Within RPA@r2SCAN, Cr₂Li₃MoO₆ [C2/m, No. 12] is found to have a ΔHf of -2.17 eV per atom.
Within HISS, BaAu2P4 [Fddd] (-1% biaxial strain in the (010) plane) is found to have an atomic volume of 23.2 Å³ per atom. Measurements on unstrained BaAu2P4 (Fddd) find a volume of 22.54 Å³/atom (293 K, diffraction).
PtSr₂Zn [R3m, No. 160] was studied in HSE, where its atomic volume equals 33.7 Å³ per atom.
Hf2PtS6 [P-3m1] (-1% uniaxial strain along [11-20]) was studied in r2SCAN+D3(BJ) (remark: without LO-TO splitting), where its highest phonon wavenumber at q = 0 (without LO–TO splitting) equals 344 cm⁻¹.
Within r2SCAN+D3(BJ)-ATM, Br₆Na₂Th [P-31m, No. 162] is found to have an atomic volume of 33.3 Å³ per atom.
Within r²SCAN, Mo2GaC [P-6m2] is found to have an atomic volume of 13.0 Å³ per atom.
Within HSE, Li₂Te₄ThZn [P2/m, No. 10] is found to have an electron effective mass of 0.39 m_0.
Au₂ClCs₃HRb [Pm, No. 6] was studied in r²SCAN, where its highest Gamma-point phonon wavenumber of the calculated cell equals 473.6 cm⁻¹ and its mixing energy relative to Cs₄Au₂HCl and Rb₄Au₂HCl in the P2/m structure equals 5.223 meV per atom.
Within SG4, InAlPAs [P-4m2] is found to have a ΔHf of -0.27 eV per atom.
Within HISS, Ir₃W [Pm-3m, No. 221] is found to have a calculated band-gap energy of 0.00 eV.
CoRh₃Se₈ [R-3m, No. 166] was studied in HSE, where its density of states within about 0.4 eV of the Fermi energy equals 0.441 states/eV per atom.
Within r²SCAN, RhTi₃ [Fm-3m, No. 225] (remark: not the ground state; doubtful: the cells may be in different spin or electronic states, so their differences needn't come from the stated change) is found to have an atomic volume of 15.7 Å³ per atom.
ordered Mg₀.₂₅Hg₀.₇₅S [P3m1, No. 156] was studied in HSE, where its ΔHf equals -0.57 eV per atom.
Within GFN1-xTB (tight binding), ordered GaP₀.₂₅As₀.₅Sb₀.₂₅ [P-42m, No. 111] is found to have a shear modulus (VRH average) of 27.93 GPa, a polycrystalline Young's modulus (Hill) of 72.48 GPa, an elastic stiffness constant C11 of 86.38 GPa, an elastic stiffness constant C12 of 45.68 GPa, an elastic stiffness constant C13 of 46.53 GPa and an elastic stiffness constant C33 of 86.76 GPa.
Within PET-OMat-S (machine-learned potential), AgCo₂Hf₈Mg [I4/mmm, No. 139] is found to have a polycrystalline transverse sound velocity of 2.037 km/s and a Debye temperature ΘD from the average sound velocity of 251.2 K.
Within optB88-vdW, MoTaW₂ [Fm-3m, No. 225] (keeping the TaNbW₂ lattice) is found to have a density of states within about 0.2 eV of the Fermi energy of 0.412 states/eV per atom and an avg. Fermi velocity vF of 7.425 10⁵ m/s.
Within r²SCAN, CoCuPd8 [Cmmm] is found to have an atomic volume of 14.3 Å³ per atom.
CoGeMoRh₅ [Pmmm, No. 47] was studied in PET-OMat-S (machine-learned potential), where its frequency of the lowest Γ-point optical mode (negative values denote imaginary frequencies) equals 96.92 cm⁻¹.
Within PET-OMAD-S (machine-learned potential), Zn2SeTe [P3m1] is found to have an atomic volume of 25.2 Å³ per atom.
BaNiSn3 [I4mm] (-2% biaxial strain in the (001) plane) was studied in r²SCAN (remark: without LO-TO splitting), where its highest phonon wavenumber at q = 0 (without LO–TO splitting) equals 196 cm⁻¹.
GaAl2P3 [Immm] was studied in r²SCAN, where its Debye temperature ΘD from the average sound velocity equals 447.4 K.
BeZn3S4 [I-42m] was studied in PET-OMAD-S (machine-learned potential), where its shear modulus (VRH average) equals 39.83 GPa, its polycrystalline Young's modulus (Hill) equals 102.4 GPa, its elastic stiffness constant C11 equals 114.0 GPa, its elastic stiffness constant C12 equals 62.91 GPa, its elastic stiffness constant C13 equals 62.73 GPa and its elastic stiffness constant C33 equals 112.9 GPa.
beta-N₄Si₃ [P6₃/m, No. 176] (+0.5% biaxial strain parallel to (0001)) was studied in GGA-PBEsol, where its strain energy equals 0.894 meV per atom and its avg. in-plane stress (+ = tension) equals 2.722 GPa.
Within HSE, Pd2Ag2Al [I4/mmm] (+3% shear strain between [100] and [001]) is found to have a calculated band-gap energy of 0.00 eV.